DFT results

scandium orthoaluminate (ScAlO3) [#140]
functional: PET-OMAD-S (machine-learned potential)
average volume per atom: 9.3 Å3/atom
experimental value: ScAlO3 (Pnma): volume 9.30 Å³/atom (diffraction)

In3GaTe4 [P3m1]
functional: PET-OMAD-S+D3(BJ) (machine-learned potential)
average volume per atom: 31.4 Å3/atom

ordered Si0.5Ge0.5 [#53]
functional: DFT (r2SCAN)
average volume per atom: 21.5 Å3/atom

ordered Si3.5Ge0.5C3 [#160], P = 4 GPa
functional: r2SCAN+rVV10
average volume per atom: 11.5 Å3/atom

In2Ga2P3As [#160], uniaxial strain ∥ [0001]: +1%
functional: GFN1-xTB (tight binding)
average volume per atom: 24.4 Å3/atom

ScInN2 [R-3m]
functional: PET-OMAD-S (machine-learned potential)
average volume per atom: 11.8 Å3/atom

ZrTi3N4 [R-3m], +3% biaxial strain in the (0001) plane
functional: DFT (PBE)
average volume per atom: 10.6 Å3/atom

B1 zirconium(III) nitride
functional: AM05
average volume per atom: 11.8 Å3/atom
experimental value: volume 11.99 Å³/atom (diffraction)

ordered Sn0.375Si0.625 [#215], uniaxial strain ∥ [111]: +2.4%
functional: MACE-MPA-0 (machine-learned potential)
average volume per atom: 26.0 Å3/atom

hafnium(III) nitride (HfN) [#194]
functional: optB86b-vdW
average volume per atom: 11.5 Å3/atom
experimental value: HfN (Fm-3m): volume 11.53 Å³/atom (diffraction)

Al2NP [#156]
functional: DFT (r2SCAN)
average volume per atom: 15.0 Å3/atom

Cd4SSe2Te [#99]
functional: optB88-vdW
average volume per atom: 25.1 Å3/atom

PtPb3Se3Te [P4/mmm]
functional: PET-MAD-S 1.6 (machine-learned potential)
average volume per atom: 27.5 Å3/atom

antifluorite dipotassium hexabromorhenate [#225]
functional: DFT (r2SCAN)
remark: not the ground state
average volume per atom: 31.7 Å3/atom
experimental value: volume 31.65 Å³/atom (diffraction)

In2AuCl3 [#164], P = 3 GPa
functional: DFT (PBEsol)
average volume per atom: 24.3 Å3/atom

In3ScO6 [R3], -1% biaxial strain in the (0001) plane
functional: PET-MAD-S 1.6 (machine-learned potential)
average volume per atom: 12.3 Å3/atom